ScZn3C2 (P6/mmm) by WC => formation energy from the elements 0.61 eV per atom
Sn2CdO3 (Cmme, orthorhombic) by rev-vdW-DF2 => cell volume per atom 17.7 Å^3/atom
AlB3N2As2 (Pmm2, orthorhombic), at 2 GPa by rev-vdW-DF2 => hole conductivity effective mass (directional harmonic mean) 0.277 m_e
TiWRh4 (F-43m, cubic) by PET-OMat-S (machine-learned potential) => cell volume per atom 15.2 Å^3/atom
GeBi2S2Te2 (I-4m2, tetragonal), at 8 GPa by PBEsol => cell volume per atom 25.7 Å^3/atom
Zr2Nb6C3N5 (P3m1, trigonal), -3% biaxial strain parallel to (0001) by PET-MAD-S 1.6 (machine-learned potential) => energy difference ΔE with respect to the unstrained lattice 25.41 meV atom⁻¹, ⟨σ∥⟩ (tension positive) -11.01 GPa
rocksalt vanadium monocarbide, +1.6% biaxial strain parallel to (001) by PBE => cell volume per atom 9.2 Å^3/atom [experiment: unstrained VC (Fm-3m): volume = 9.14 Å³/atom (diffraction)]
Ta2NbCN2 (P3m1, trigonal) by SevenNet-l3i5 (machine-learned potential) => lowest zone-center optical phonon frequency (negative if imaginary) 94.01 cm^-1
Sc2Pt8GaSb (R3m, rhombohedral), at 3 GPa by PBEsol => density of states N(E) averaged over approximately EF ± 0.4 eV 0.458 states/eV per atom
wurtzite GaP (P63mc) by PBE (remark: without LO-TO splitting) => ω_max(Γ) 354 cm^-1 [experiment: GaP (zincblende, F-43m): highest zone-centre phonon = 365 cm⁻¹ (quoted experimental phonon frequency)]
ScNbGe2Te2 (P4mm, tetragonal) by PET-OMat-S (machine-learned potential) (remark: without LO-TO splitting) => ω_max(Γ) 240 cm^-1
SnGe4Pb (P21, monoclinic) by MACE-MPA-0 (machine-learned potential) => lowest zone-center optical phonon frequency (negative if imaginary) 47.45 cm^-1
AuAg2CuIn12 (Pmm2, orthorhombic), at 1 GPa by r2SCAN => density of states N(E) averaged over approximately EF ± 0.4 eV 0.321 states/eV per atom
ferroelectric LiTaO3 (R3c), +1.5% uniaxial strain along [11-20] by PW91 => theoretical minimum direct band gap 3.719 eV [experiment: unstrained LiTaO3 (R3c): smallest direct gap = 4.9 eV (298 K)]
Ga5AlN6 (R3), +1% uniaxial strain along [0001] by r2SCAN => hole conductivity effective mass (directional harmonic mean) 0.548 m_e, energy difference ΔE with respect to the unstrained lattice 1.215 meV atom⁻¹, uniaxial stress σ (positive in tension) 3.620 GPa
SnCdS2 (P4/mmm, tetragonal) by MACE-MPA-0 (machine-learned potential) => formation energy from the elements -0.43 eV per atom
NbP (niobium phosphide) (I41md, tetragonal) by PBE => a-axis lattice constant 3.343 Å, unit-cell parameter c 11.43 Å, theoretical density 6.441 g/cm3, avg. NN distance rNN 2.540 Å, shortest bond length from Nb to its first coordination sphere 2.540 Å, largest Nb–ligand distance in the first coordination shell 2.546 Å [experiment: a = 3.331, c = 11.365 Å, density = 6.5 g/cm³ (tetragonal, 298 K)]
CrF2 (chromium difluoride) (P21/c, monoclinic), under biaxial strain of +2.4% in the (100) plane, other dimensions fixed by r²SCAN0 => net spin moment 1.33 μB/atom
RbLiBi2O6 (R3) by MACE-MPA-0 (machine-learned potential) (remark: without LO-TO splitting) => ω_max(Γ) 608 cm^-1
In2GeSiO7 (Cm, monoclinic) by PBEsol => theoretical density 5.351 g/cm3, avg. NN distance rNN 1.763 Å, a-axis lattice constant 6.603 Å, unit-cell edge length b 8.770 Å, unit-cell parameter c 4.848 Å, β (conventional cell) 102.0 deg
TiMo6 (Fmmm) by SevenNet-l3i5 (machine-learned potential) => formation energy from the elements -0.04 eV per atom
CdAs2O6 (cadmium metaarsenate) (P-31m, trigonal) by LDA => theoretical minimum direct band gap 2.064 eV
Rb2MnSnO3 (Pnma) by r2SCAN => net spin moment 0.00 μB/atom
SiC (silicon carbide) (P3m1, trigonal) by PBEsol => theoretical energy band gap 0.60 eV [experiment: SiC (6H, P63mc): band gap = 3.03 eV (0 K, indirect)]
wurtzite indium(III) nitride (P63mc, hexagonal) by PBE => cell volume per atom 16.0 Å^3/atom [experiment: volume = 15.39 Å³/atom (diffraction)]
Zr8Al4CN3 (P-3m1, trigonal), with the lattice vectors of Ti8Al4CN3 by r2SCAN => density of states N(E) averaged over approximately EF ± 0.4 eV 0.401 states/eV per atom
Sr2ZrSnO6 (P4/mmm, tetragonal), at 8 GPa by LDA => cell volume per atom 12.9 Å^3/atom
CsCl-type LaIn (Pm-3m) by PBEsol => bulk modulus B0 54 GPa
fluorite-type purple gold by PBEsol => cell volume per atom 18.0 Å^3/atom [experiment: volume = 18.00 Å³/atom (diffraction)]
PtMn2 (Immm, orthorhombic) by PBEsol (remark: not the ground state) => density of states N(E) averaged over approximately EF ± 0.2 eV 1.034 states/eV per atom, mean magnitude of the group velocity on the Fermi surface 2.838 10⁵ m/s, degree of spin polarisation around EF -35.74 %, largest single-site spin moment (m_max) 3.532 μB
ZrTi3O8 (C222, orthorhombic), +1.2% biaxial strain parallel to (100) by PBEsol => cell volume per atom 12.2 Å^3/atom
cubic tin monotelluride, -1.5% biaxial strain parallel to (001) by SevenNet-0 (machine-learned potential) => cell volume per atom 32.0 Å^3/atom [experiment: unstrained SnTe (Fm-3m): volume = 31.11 Å³/atom (diffraction)]